Compound, Space group, System, Method, Remark, Atomic volume [A^3/atom], expt.
trigonal CSi7, P3m1, -, GFN1-xTB (tight binding), -, 19.3, -
Ba4Zr3SnO12, P4/mmm, -, MACE-MPA-0 (machine-learned potential), -, 15.3, -
trigonal ordered CdS0.5Se0.5, P3m1, +2% axial strain in the [0001] direction, PBE+D3(BJ), -, 26.8, -
cubic ordered Ba0.5Sr0.5ZrO3, Fm-3m, ε_biax = -0.8% in the (111) plane, PBEsol, -, 14.3, -
Heusler MnPd2Ge, Fm-3m, -, PBEsol, -, 14.3, -
AsCl3, R-3, at 1 GPa, rev-vdW-DF2, -, 26.1, -
triclinic SrFe2P4O14, P-1, -, PBE+U, -, 12.8, "volume = 12.15 Å³/atom (298 K, diffraction)"
ScAl3N4, Pm-3m, -, PET-MAD-S 1.6 (machine-learned potential), -, 9.1, -
orthorhombic Sr3TiRu2O9, Cmmm, +0.75% axial strain in the [100] direction, SevenNet-0 (machine-learned potential), -, 12.5, -
rhombohedral ordered Hg0.5Zn0.5S0.5Se0.5, R3m, -, optB88-vdW, -, 24.5, -
monoclinic ordered Pb3Hg0.5Zn0.5Se4, P2/m, ε_biax = +1.2% in the (001) plane, MACE-MPA-0 (machine-learned potential), -, 30.6, -
VSe, Fm-3m, started as R-3m, PET-OMat-S (machine-learned potential), not the ground state, 19.1, VSe (P63/mmc): volume = 16.59 Å³/atom (diffraction)